Computed values

As measured, Li2BeF4 (R-3) has a = 13.281, c = 8.888 Å (X-ray diffraction). PBE+D3 predicts that Li<sub>2</sub>BeF<sub>4</sub> (No. 148) has a lattice parameter a of 13.326 Å and a c lattice constant of 8.925 Å.

PBEsol predicts that KPb<sub>2</sub>Cl<sub>5</sub> (No. 14) (remark: it relaxed far from the starting structure) has a lattice parameter a of 8.773 Å, a lattice constant b of 7.854 Å, a c lattice constant of 12.451 Å and a beta of 89.96 deg.

As measured, Mn2Sb (P4/nmm) has a = 4.078, c = 6.557 Å (tetragonal Cu2Sb-type). r2SCAN predicts that tetragonal Mn2Sb (P4/nmm) has a lattice parameter a of 4.177 Å and a c lattice constant of 6.503 Å.

In experiments on Tl2S (R3), a = 12.2, c = 18.17 Å (distorted anti-CdI2 type). optB86b-vdW predicts that carlinite (Tl<sub>2</sub>S) has a lattice parameter a of 12.338 Å and a c lattice constant of 18.122 Å.

As measured, Ni2MnIn (Fm-3m) has a = 6.067 Å (L2_1 Heusler, cubic, 293 K, X-ray diffraction). BEEF-vdW gives Ni2MnIn (Fm-3m) a lattice parameter a of 6.113 Å.

As measured, CeTe3 (Cmcm) has b = 26.02 Å (single crystal, X-ray diffraction, on the paper's own axes). PBE predicts that CeTe<sub>3</sub> (No. 63) has a lattice parameter a of 4.417 Å, a lattice constant b of 27.145 Å and a c lattice constant of 4.429 Å.

As measured, Cu3NbSe4 (P-43m) has a = 5.654 Å (powder). LAK gives sulvanite Cu3NbSe4 (P-43m) a lattice parameter a of 5.772 Å.

As measured, Nb3Au (Pm-3n) has a = 5.203 Å (A15, arc-melted, annealed 1 week at 1400 C). HSE06+D3 gives A15 Nb<sub>3</sub>Au a lattice parameter a of 5.126 Å.

As measured, Fe2Mo3O8 (P63mc) has a = 5.773, c = 10.054 Å (hexagonal kamiokite, paramagnetic, 300 K, powder X-ray diffraction refinement). PBEsol predicts that Fe<sub>2</sub>Mo<sub>3</sub>O<sub>8</sub> (No. 186) has a lattice parameter a of 5.748 Å and a c lattice constant of 9.786 Å.

In the lab, ZnAs2 (P21/c) shows a = 9.287, b = 7.691, c = 8.01 Å (X-ray diffraction, on the paper's own axes). vdW-DF3-opt2 gives monoclinic ZnAs<sub>2</sub> a lattice parameter a of 9.297 Å, a lattice constant b of 7.716 Å, a c lattice constant of 8.062 Å and a beta of 102.53 deg.

vdW-DF-cx gives Li<sub>2</sub>Mo<sub>2</sub>O<sub>5</sub>(SeO<sub>3</sub>)<sub>2</sub> (No. 31) a lattice parameter a of 8.284 Å, a lattice constant b of 16.712 Å and a c lattice constant of 19.288 Å.

As measured, Ni (Fm-3m) has a = 3.524 Å (fcc). optB88-vdW gives fcc Ni a lattice parameter a of 3.512 Å.

In the lab, Li2ZnSnSe4 (Pc) shows a = 6.685, b = 7.03 Å (single crystal, 296 K, single-crystal X-ray diffraction, on the paper's own axes). r²SCAN+D4 gives Li2ZnSnSe4 (Pc) a lattice parameter a of 6.699 Å, a lattice constant b of 7.035 Å, a c lattice constant of 10.681 Å and a beta of 128.79 deg.

Measurements on Fe2As (P4/nmm) find a = 3.634, c = 5.985 Å (Cu2Sb type). PBE+D3 predicts that Fe<sub>2</sub>As (No. 129) has a lattice parameter a of 3.561 Å and a c lattice constant of 5.829 Å.

In the lab, ThOS (P4/nmm) shows a = 3.963, c = 6.746 Å (PbFCl type). rev-vdW-DF2 predicts that ThOS (No. 129) has a lattice parameter a of 3.965 Å and a c lattice constant of 6.761 Å.

Experiment gives Cu12Sb4S13 (I-43m) a = 10.327 Å (tetrahedrite, 298 K, X-ray diffraction). SCAN predicts that Cu<sub>12</sub>Sb<sub>4</sub>S<sub>13</sub> (No. 217) has a lattice parameter a of 10.274 Å.